Calculated properties

Calculations on hexagonal MoWO4 (space group P-6m2, no. 187) (uniaxial strain ∥ [1-100]: -0.5%) with PET-MAD-S 1.6+D3(BJ) (machine-learned potential) yield a volume per atom of 11.6 Å^3/atom.
With r2SCAN meta-GGA, we obtain for monoclinic VTa4C5 (space group C2/m, no. 12) (under 3 GPa) a volume per atom of 10.7 Å^3/atom.
With PET-MAD-S 1.6+D3(BJ) (machine-learned potential), we obtain for alpha-CsSnI3 (space group Pm-3m) a volume per atom of 47.0 Å^3/atom. When CsSnI3 (Pnma) is measured, the volume is 43.59 Å³/atom (300 K, diffraction).
With rev-vdW-DF2, we obtain for hexagonal MoSeTe (space group P-6m2, no. 187) ((0001) biaxial strain, ε = +2.4%) a volume per atom of 23.6 Å^3/atom.
Calculations on monoclinic Cu5Ni (space group C2/m, no. 12) ((001) biaxial strain, ε = -1.5%) with DFT-LDA yield a volume per atom of 10.7 Å^3/atom.
With PET-OMAD-S (machine-learned potential), we obtain for monoclinic silicon(IV) oxide (space group C2, no. 5) ((001) biaxial strain, ε = -1%) a volume per atom of 17.0 Å^3/atom. Experimentally, unstrained SiO2 (P3221) has a volume of 12.54 Å³/atom (diffraction).
Calculations on hexagonal MoTaP2Cl2 (space group P-6m2, no. 187) with PBE+D3(BJ) yield a volume per atom of 17.3 Å^3/atom.
Calculations on rhombohedral In4NAs3 (space group R3m, no. 160) with MACE-MPA-0 (machine-learned potential) yield a volume per atom of 26.0 Å^3/atom.
Calculations on nickeline (NiAs) (space group P63/mmc) (started as P63/mmc) with SevenNet-l3i5 (machine-learned potential) yield a volume per atom of 14.5 Å^3/atom. When it is measured, the volume is 14.07 Å³/atom (diffraction).
With GGA-PBE, we obtain for rhombohedral AlSc4N5 (space group R-3m, no. 166) a volume per atom of 10.9 Å^3/atom.
Calculations on hexagonal AlTi6SiC4 (space group P-6m2, no. 187) with GGA-PBE yield a volume per atom of 12.4 Å^3/atom.
Calculations on orthorhombic TiZrN (space group Cmmm, no. 65) (uniaxial strain ∥ [010]: -1%) with GGA-PBE yield a volume per atom of 14.2 Å^3/atom.
With GGA-PBEsol, we obtain for tetragonal PdPt2Fe6Mn (space group P4mm, no. 99) (uniaxial strain ∥ [001]: +1%) a volume per atom of 12.3 Å^3/atom.
With GGA-PBEsol, we obtain for orthorhombic Ge2SiN4 (space group Imma, no. 74) a volume per atom of 9.4 Å^3/atom.
With PET-OMAD-S+D3(BJ) (machine-learned potential), we obtain for orthorhombic Pt3Cs2S2Se2 (space group Fmm2, no. 42) ((001) biaxial strain, ε = +2%) a volume per atom of 25.5 Å^3/atom.
Calculations on monoclinic WCrAgS4 (space group P2/m, no. 10) with GGA-PBE yield a volume per atom of 20.5 Å^3/atom.
With GGA-PBEsol, we obtain for monoclinic HgP4 (space group P21/c, no. 14) a volume per atom of 20.8 Å^3/atom.
With AM05, we obtain for orthorhombic PNbSe4 (space group Cmmm, no. 65) a volume per atom of 22.6 Å^3/atom.
Calculations on orthorhombic Ga3PAs2 (space group Imm2, no. 44) (uniaxial strain ∥ [001]: -1.5%) with GFN1-xTB (tight binding) yield a volume per atom of 23.3 Å^3/atom.
Calculations on tetragonal AlGa3P4 (space group P-4m2, no. 115) with GFN1-xTB (tight binding) yield a volume per atom of 22.2 Å^3/atom.
With DFT-LDA, we obtain for cubic dititanium carbide a volume per atom of 12.7 Å^3/atom.
Calculations on orthorhombic BeS2 (space group Cccm, no. 66) ((001) biaxial strain, ε = +1.5%) with PET-OMat-S (machine-learned potential) yield a volume per atom of 21.5 Å^3/atom.
With r2SCAN meta-GGA, we obtain for monoclinic TaHf2C3 (space group C2/m, no. 12) (ordered, space group C2/m, 44% unlike pairs) a volume per atom of 11.9 Å^3/atom.
With SevenNet-0 (machine-learned potential), we obtain for orthorhombic WTiB3 (space group Cmcm, no. 63) a volume per atom of 9.5 Å^3/atom.
Calculations on orthorhombic Ru3MoV2Si3 (space group Amm2, no. 38) with GGA-PBEsol yield a volume per atom of 13.5 Å^3/atom.
With GGA-PBE, we obtain for monoclinic SnGeSiO6 (space group P2, no. 3) a volume per atom of 17.8 Å^3/atom.
With GGA-PBEsol, we obtain for monoclinic Sn2SeTe (space group C2/m, no. 12) a volume per atom of 28.6 Å^3/atom.
Calculations on rhombohedral AgKBrI (space group R3m, no. 160) with PBE+D3(BJ) yield a volume per atom of 31.8 Å^3/atom.
Calculations on tetragonal NbTi3 (space group I4/mmm, no. 139) with rev-vdW-DF2 yield a volume per atom of 17.2 Å^3/atom.
With GGA-PBEsol, we obtain for rhombohedral lithium indate (space group R-3m, no. 166) (uniaxial strain ∥ [0001]: +1.5%) a volume per atom of 11.0 Å^3/atom.
With GGA-PBE, we obtain for tetragonal Ni2YLaSe6 (space group P4/mmm, no. 123) a volume per atom of 21.5 Å^3/atom.
Calculations on tetragonal SnPbBa2O6 (space group P4/mmm, no. 123) ((001) biaxial strain, ε = +1.5%) with GGA-PBE yield a volume per atom of 16.0 Å^3/atom.